DFT results

compound & symmetry & case & functional & atomic volume [Å³/atom] & experiment \\
\hline
Ta$_{3}$W$_{2}$Cr$_{3}$N$_{4}$ & P4mm & ε$_{biax}$ = +2.4% in the (001) plane & GGA-PBE & 11.8 & - \\
silica & I4$_{1}$/amd & ε$_{biax}$ = +4.5% in the (100) plane & SevenNet-0 (machine-learned potential) & 9.3 & unstrained SiO2 (P3221): volume = 12.56 Å³/atom (298 K, diffraction) \\